Simulation summary

Within HSE06, monoclinic ordered LaInTe0.5Se1.5 (space group Pm, #6) is found to have a calculated E_gap of 0.22 eV.

Experimentally, S3Sc2 (Fddd) has a band gap of 2.8 eV. orthorhombic S3Sc2 (space group Pbcn, #60) was studied in evGW0@r²SCAN, where its calculated minimum direct band gap equals 3.063 eV.

Within LDA, orthorhombic InO4V (-0.8% uniaxial strain along [100]) is found to have an elastic strain energy of 0.383 meV per atom and a tension-positive uniaxial stress of -1.152 GPa.

In the lab, Cu3S4Sb (I-42m) shows a volume of 19.55 Å³/atom (diffraction). cubic Cu3S4Sb (space group P-43m, #215) was studied in r²SCAN, where its volume per atom equals 19.4 Å^3/atom.

Within r²SCAN, tetragonal AuLiMoO4 (space group I-4, #82) is found to have a calculated E_gap of 1.82 eV.

Within r²SCAN, rhombohedral Cl6K3Sc (space group R-3, #148) (+1.6% uniaxial strain along [0001]) is found to have a volume per atom of 30.7 Å^3/atom.

Within PET-OMAD-S+D3(BJ) (machine-learned potential), orthorhombic KLi2Sb (space group Pmmn, #59) is found to have a Hill shear modulus of 19.15 GPa, a Hill-averaged Young's modulus of 43.85 GPa, a VRH Poisson's ratio of 0.145, a speed of sound (longitudinal, polycrystalline) of 3.922 km s⁻¹, a transverse elastic wave velocity in the polycrystal of 2.528 km s⁻¹ and a Debye temperature derived from elastic moduli of 285.6 K.

Within PET-OMat-S (machine-learned potential), BaCuInSn (space group R3m) is found to have a bulk modulus B of 38 GPa.

K2PCl5 (space group I4mm) was studied in LDA, where its volume per atom equals 25.1 Å^3/atom.

tetragonal Au6CdPd (space group I4/mmm, #139) was studied in PET-OMat-S (machine-learned potential), where its volume per atom equals 17.8 Å^3/atom.

tetragonal ClF4NO (space group I4cm, #108) (at 3 GPa) was studied in vdW-DF2, where its volume per atom equals 13.4 Å^3/atom.

tetragonal CaP2Ru2 (space group I4/mmm, #139) was studied in r²SCAN, where its volume per atom equals 16.1 Å^3/atom.

NiAs-type AsTi (space group P63/mmc, #194) (+3% shear strain between [11-20] and [1-100]) was studied in GGA-PBEsol, where its room-temperature resistivity equals 37.7 μΩ-cm.

orthorhombic BiCdGeP (space group I212121, #24) was studied in r²SCAN, where its D_calc equals 6.323 g/cm^3, its average nearest-neighbor distance ⟨dNN⟩ equals 2.530 angstrom, its a equals 5.900 angstrom, its length of lattice vector b equals 6.282 angstrom, its cell parameter along the c axis equals 12.05 angstrom and its mean bond length between the Bi site and its 4 nearest neighbours equals 2.795 angstrom.

Within MS0, tetragonal NiSc2Tl (space group P4/mmm, #123) is found to have a volume per atom of 19.2 Å^3/atom.

hexagonal AlCuNbNi (space group P-6m2, #187) was studied in SevenNet-l3i5 (machine-learned potential), where its single-crystal elastic constant C44 equals 46.36 GPa, its VRH Poisson's ratio equals 0.381, its speed of sound (longitudinal, polycrystalline) equals 5.709 km s⁻¹, its transverse elastic wave velocity in the polycrystal equals 2.501 km s⁻¹ and its Debye temperature derived from elastic moduli equals 347.2 K.

monoclinic AsInNa2Te4 (space group P2/m, #10) was studied in MACE-MPA-0 (machine-learned potential), where its ΔEf equals -0.46 eV atom⁻¹.

B19 PtV (space group Pmma, #51) (+4.5% uniaxial strain along [001], other dimensions held) was studied in HSE06, where its calculated E_gap equals 0.00 eV.

tetragonal CuRh5 (space group P4/mmm, #123) (at 4 GPa) was studied in HSE06, where its min. optical phonon freq. at Γ (imag. as negative) equals 92.19 cm^-1.

Within HSEsol, rhombohedral Ga2MgSr (space group R3m, #160) is found to have an electronic DOS in a window of about ±0.2 eV centered on the Fermi energy of 0.403 states/eV per atom and a mean Fermi velocity ⟨vF⟩ of 5.437 10⁵ m/s.

tetragonal Mo4Ta (space group I4/mmm, #139) was studied in GGA-PBEsol, where its electronic DOS in a window of about ±0.2 eV centered on the Fermi energy equals 0.434 states/eV per atom, its Drude plasma energy ħω_p averaged over directions equals 6.730 eV, its intraband plasma frequency ωp (E ∥ ab) equals 6.820 eV, its intraband plasma energy for polarisation parallel to the c axis equals 6.548 eV, its ⟨ρλ⟩ (orientational average) equals 9.293 10⁻¹⁶ Ω m² and its product of resistivity and electron mean free path in the ab plane equals 9.246 10⁻¹⁶ Ω m².

rhombohedral CrMn3Mo2 (space group R-3m, #166) (+0.5% biaxial strain in the (0001) plane) was studied in GGA-PBEsol, where its electronic DOS in a window of about ±0.2 eV centered on the Fermi energy equals 1.465 states/eV per atom, its elastic strain energy equals 0.823 meV per atom and its direction-averaged in-plane stress σip (positive for tension) equals 2.323 GPa.

monoclinic ordered Sc0.5Al0.5N (space group P2/m, #10) was studied in PET-OMAD-S (machine-learned potential), where its volume per atom equals 9.8 Å^3/atom.

rhombohedral NbO12Yb6 (space group R-3, #148) (on the lattice of Y6NbO12) was studied in GGA-PBEsol (remark: doubtful: two programs disagree under PBEsol), where its electronic DOS in a window of about ±0.4 eV centered on the Fermi energy equals 3.412 states/eV per atom.

Within MACE-MPA-0 (machine-learned potential), tetragonal AgO4PZn (space group I-4, #82) is found to have a ΔEf of -1.77 eV atom⁻¹.

Within r²SCAN, trigonal Pb3S2Se4Sn3 (space group P-3m1, #164) (remark: without LO-TO splitting) is found to have a highest-frequency Γ mode without LO–TO splitting of 228 cm^-1.

Within r²SCAN+D4, tetragonal ordered In0.5Al0.5P0.25As0.75 (space group P-4m2, #115) (-1% biaxial strain in the (110) plane) is found to have an elastic strain energy of 1.609 meV per atom and a direction-averaged in-plane stress σip (positive for tension) of -1.058 GPa.

Within GGA-PBEsol, orthorhombic CoNi2 (space group Fmmm, #69) is found to have a calculated E_gap of 0.00 eV.

Within LDA, NbRh3 (space group Pm-3m) is found to have an electronic DOS in a window of about ±0.2 eV centered on the Fermi energy of 0.548 states/eV per atom and a mean Fermi velocity ⟨vF⟩ of 5.441 10⁵ m/s.

tetragonal CuLa2NZn (space group P4/mmm, #123) was studied in r²SCAN, where its D_calc equals 6.711 g/cm^3, its average nearest-neighbor distance ⟨dNN⟩ equals 2.455 angstrom, its a equals 5.219 angstrom, its cell parameter along the c axis equals 3.822 angstrom and its mean bond length between the Cu site and its 2 nearest neighbours equals 1.911 angstrom.

Within GGA-PBEsol, ZrNi2Zn3 (space group P6/mmm) is found to have a basal-plane ρe-ph at 300 K of 42.02 μΩ-cm, a phonon-limited electrical resistivity ρc at 300 K of 17.83 μΩ-cm, an EPC constant λ of 0.553 and an electron mean free path λ (300 K) of 4.639 nm.

Within rMS-RPBEl, monoclinic ordered SrZr0.5Ti0.5O3 (space group C2/m, #12) (+0.8% biaxial strain in the (001) plane) is found to have an elastic strain energy of 1.325 meV per atom and a direction-averaged in-plane stress σip (positive for tension) of 2.286 GPa.